First-principles data

- pyrochlore-type scandium disilicate: DFT (r2SCAN) atomic volume 9.1 Å³/atom; vs expt.: Sc2Si2O7 (C2/m): volume 11.47 Å³/atom (diffraction)
- Ba2FeSbS5 in Pnma: r²SCAN+rVV10 atomic volume 26.5 Å³/atom; vs expt.: volume 26.59 Å³/atom (293 K, diffraction)
- Ag3PO4 in R3c: DFT (r2SCAN) atomic volume 13.7 Å³/atom; vs expt.: Ag3PO4 (P-43n): volume 13.68 Å³/atom (diffraction)
- Tl2Co(H2P2O7)2·2H2O in P-1: r²SCAN+U atomic volume 12.0 Å³/atom
- LiAgV2O4F4 in P2/c: DFT (r2SCAN) atomic volume 11.4 Å³/atom; vs expt.: volume 11.51 Å³/atom (100 K, diffraction)
- strontium zirconate in Imma: DFT (r2SCAN) atomic volume 13.9 Å³/atom; vs expt.: SrZrO3 (Pnma): volume 13.79 Å³/atom (diffraction)
- Ba2Cu2P2Te2O13 in C2/c: DFT (r2SCAN) atomic volume 14.0 Å³/atom; vs expt.: volume 13.79 Å³/atom (293 K, diffraction)
- Rb2PrCl5 in Pnma: r²SCAN+rVV10 atomic volume 29.3 Å³/atom